Within GGA-PBEsol, Ag2Ga2S3Te (C2) is found to have a mean electron mass of 0.10 m_e.
Ag₂HgSnS₂Se₂ (Fmm2) (-1.2% equibiaxial strain in (001)) was studied in PET-OMAD-S (machine-learned potential), where its energy relative to the unstrained cell equals 0.986 meV/atom and its mean in-plane stress, positive in tension equals -0.517 GPa.
Ta₃Nb₄ (I4/mmm) (+0.75% equibiaxial strain in (110)) was studied in r²SCAN (remark: without LO-TO splitting), where its top optical phonon equals 201 cm-1.
In₂Ge₂S₇ (C2/m) was studied in WC (remark: doubtful: it includes the strain energy of another functional's geometry), where its energy of formation equals -0.2 eV/atom.
BeMg₃SeTe₃ (P3m1) was studied in r²SCAN, where its hole mass (harmonic mean over directions) equals 0.500 m_e.
Cd₃IrAu₂ (P4/mmm) was studied in HSE, where its bulk modulus equals 119 GPa.
AsNO (Cc) was studied in r²SCAN, where its volume equals 15 Å³/atom.
Within HSE, L12 VRh₃ (uniaxially strained by -1.5% along [111]) (remark: without LO-TO splitting) is found to have a top optical phonon of 260 cm-1.
ScIn₃O₆ (R3) was studied in r²SCAN, where its lowest optical phonon at the zone centre (negative if imaginary) equals 136.4 cm⁻¹, its mean electronic relative permittivity equals 4.362, its long-wavelength refractive index (mean over directions) equals 2.088 and its birefringence (extraordinary less ordinary index) equals -0.061.
Within rev-vdW-DF2, 3R-molybdenum disulfide (uniaxially strained by +3% along [112̄0], zero transverse strain) is found to have a lowest optical phonon at the zone centre (negative if imaginary) of 274.1 cm⁻¹.
InGa₃Al₂N₆ (P3m1) was studied in PET-OMat-S (machine-learned potential), where its elastic constant C44 equals 85.04 GPa, its Poisson's ratio (Hill average) equals 0.248, its Vickers hardness (empirical estimate) equals 15.03 GPa, its longitudinal speed of sound in a polycrystal equals 7.484 km/s, its transverse speed of sound in a polycrystal equals 4.331 km/s and its elastic Debye temperature equals 624.3 K.
BeZn₃S₄ (P4̄3m) was studied in r2SCAN+D3(BJ)-ATM, where its energy of formation equals -1.1 eV/atom.
Within LDA, V₂Cu (Fmmm) is found to have a density of states within about 0.2 eV of the Fermi level of 0.811 states/eV per atom and a mean Fermi velocity of 3.371 10⁵ m/s.
Within LDA, BaIr (P6₃/mmc) is found to have a density of states within about 0.2 eV of the Fermi level of 0.444 states/eV per atom and a mean Fermi velocity of 6.808 10⁵ m/s.
Ti2AlC (R-3m) was studied in GGA-PBEsol, where its density of states within about 0.2 eV of the Fermi level equals 0.362 states/eV per atom, its mean Fermi velocity equals 3.833 10⁵ m/s, its Drude plasma energy (mean over directions) equals 3.565 eV, its Drude plasma energy (in the basal plane) equals 4.122 eV, its Drude plasma energy (along c) equals 2.038 eV and its resistivity times mean free path, ρλ (mean over directions) equals 17.49 10⁻¹⁶ Ω m².
SrCa₅O₆ (C2/m) was studied in r²SCAN (remark: without LO-TO splitting), where its top optical phonon equals 479 cm-1.
Ni₂CuZn₄ (I4/mmm) was studied in GGA-PBEsol, where its elastic constant C33 equals 171.2 GPa, its elastic constant C44 equals 86.49 GPa and its Poisson's ratio (Hill average) equals 0.379.
Within r2SCAN+D3(BJ), Ti₂Nb₂SeS (Imma) ([010]–[001] shear strain: +2.25%) is found to have a density of states within about 0.4 eV of the Fermi level of 0.589 states/eV per atom, an energy relative to the unstrained cell of 1.011 meV/atom and a shear stress of 0.834 GPa.
Rh₂GaB₂ (I4/mmm) was studied in HSE, where its volume equals 11 Å³/atom.
Within HSE, YScCSe (P6̄m2) (remark: without LO-TO splitting) is found to have a top optical phonon of 576 cm-1.
CZTSe (I4̄2m) (uniaxially strained by -2.4% along [110]) was studied in HSE, where its calculated band gap equals 0.7 eV. Experiment gives unstrained Cu2ZnSnSe4 (I-4) a band gap of 1.0 eV.
Within r²SCAN, In₄Al₂PN₅ (P3m1) (remark: without LO-TO splitting) is found to have a top optical phonon of 728 cm-1.
Within PET-OMat-S (machine-learned potential), BaZrAs₂ (P6₃/mmc) is found to have a lowest optical phonon at the zone centre (negative if imaginary) of 56.12 cm⁻¹.
AgHg₂GaSe₃S (Cm) was studied in GW (G0W0 from HSE06), where its calculated band gap equals 0.7 eV.
Within BEEF-vdW, Ag₃Al₅ (Amm2) is found to have a volume of 17 Å³/atom.
HfZr₅In₃N₃ (Cm) was studied in LDA, where its density of states within about 0.4 eV of the Fermi level equals 0.413 states/eV per atom.
calcium squarate (I4₁/amd) was studied in RS-DDH, where its calculated smallest direct gap equals 7.152 eV.
Ca2PtP (Amm2) was studied in r²SCAN, where its electron-phonon coupling constant λ equals 0.664 and its electrons' mean free path at 300 K equals 3.066 nm.
CsRbCa₂AsSb (P4mm) was studied in QSGW, where its calculated smallest direct gap equals 2.732 eV.
Within PET-OMat-S (machine-learned potential), SrCuIn (C2/m) (remark: without LO-TO splitting) is found to have a top optical phonon of 152 cm-1.
Within HSE, FeAuF₆ (R3̄) (-1.6% equibiaxial strain in (101̄0)) is found to have a lattice constant c of 13.69 Å, a density of 5.347 g/cm³, a mean distance to the nearest neighbour of 1.941 Å, a shortest distance from Fe to its first shell of neighbours of 1.919 Å, a longest distance from Fe to its first shell of neighbours of 1.922 Å and a strain normal to the (10-10) plane of 0.820 %.
Within GGA-PBEsol, Si3Ge2Sn (I-4m2) (-3.6% uniaxial strain along [001], other dimensions held) is found to have an energy relative to the unstrained cell of 11.45 meV/atom and a uniaxial stress, positive in tension of -4.346 GPa.